tritin tetroxide (P21/c, no. 14), substitutional Co impurity at the Sn site (CoSn) (6-fold site), substitution level 1/12 by HSE (remark: doubtful: the moment doesn't fit the electron count, so bands are partly filled on this k-mesh) → theoretical widest gap near the Fermi level 1.283 eV, theoretical gap between filled and empty levels 0.000 eV, net spin moment of the cell 1.75 μB, largest spin moment on one atom 2.067 μB [experimental value: Sn3O4 (P21/c): band gap 2.46 eV (powder, nanostructure, UV-vis diffuse reflectance)]
InGaAlP3 (Cc, no. 9) by TASK → theoretical widest gap near the Fermi level 2.483 eV, theoretical gap between filled and empty levels 2.483 eV
MgCdHg6S8 (P-42m), Br substituting for S (next to 1 Cd and 3 Hg), 1 in 16 by r²SCAN → theoretical widest gap near the Fermi level 0.496 eV, theoretical gap between filled and empty levels 0.000 eV
double perovskite Sr2LuBiO6, substitutional Y impurity at the Lu site (YLu), substitution level 1/4 by HSE → theoretical widest gap near the Fermi level 3.644 eV, theoretical gap between filled and empty levels 3.644 eV
wurtzite silicon carbide, substitutional Be impurity at the Si site (BeSi), substitution level 1/24 by r2SCAN+D3(BJ)-ATM → theoretical widest gap near the Fermi level 2.530 eV, theoretical gap between filled and empty levels 0.000 eV [experimental value: undoped SiC (2H, P63mc): band gap 3.3 eV (298 K, indirect, approximate)]
6H-Ba4Ta2O9 (P63/m, no. 176), substitutional Ag impurity at the Ta site (AgTa), substitution level 1/4 by HISS (remark: doubtful) → theoretical widest gap near the Fermi level 3.662 eV
SnSi7Ge8 (C2) by HSE → theoretical widest gap near the Fermi level 0.983 eV, theoretical gap between filled and empty levels 0.983 eV
HfVF6 (Fm-3m, no. 225), substitutional Cl impurity at the F site (Cl_{F}), with 16.7% chlorine by HSE → theoretical widest gap near the Fermi level 4.007 eV, theoretical gap between filled and empty levels 4.007 eV, net spin moment of the cell 3 μB, largest spin moment on one atom 2.449 μB
rhombohedral perovskite lanthanum gallate, substitutional Gd impurity at the La site (GdLa), substitution level 1/8 by HSE → theoretical widest gap near the Fermi level 5.565 eV, theoretical gap between filled and empty levels 5.565 eV, net spin moment of the cell 7 μB, largest spin moment on one atom 6.947 μB [experimental value: undoped LaGaO3 (Pnma): band gap 4.4 eV]
ZnAl2SnN4 (Pm, no. 6), substitutional In impurity at the Sn site (InSn), substitution level 1/4 by GGA-PBEsol → theoretical widest gap near the Fermi level 0.999 eV, theoretical gap between filled and empty levels 0.000 eV
cadmium cyanamide (R-3m, no. 166), substitutional Fe impurity at the Cd site (FeCd), substitution level 1/13 by GGA-PBEsol → theoretical widest gap near the Fermi level 0.975 eV, theoretical gap between filled and empty levels 0.000 eV
Cd2Zn3S2Se3 (Imm2) by HSE → theoretical widest gap near the Fermi level 2.015 eV, theoretical gap between filled and empty levels 2.015 eV
hexagonal gallium(III) sulfide, substitutional Mn impurity at the Ga site (MnGa) (site 1 of 2), substitution level 1/12 by LDA → theoretical widest gap near the Fermi level 0.963 eV, theoretical gap between filled and empty levels 0.135 eV [experimental value: undoped Ga2S3 (α, monoclinic, Cc): optical gap 3.44 eV]
BaO3 (Aea2) by HSE → theoretical widest gap near the Fermi level 4.300 eV, theoretical gap between filled and empty levels 4.300 eV
Rb2K2RhO4 (C2/m, no. 12) by r2SCAN0 → theoretical widest gap near the Fermi level 3.567 eV, theoretical gap between filled and empty levels 3.567 eV, largest spin moment on one atom 1.597 μB
Ga5AlP5As (P1, no. 1) by TPSS → theoretical widest gap near the Fermi level 0.669 eV, theoretical gap between filled and empty levels 0.669 eV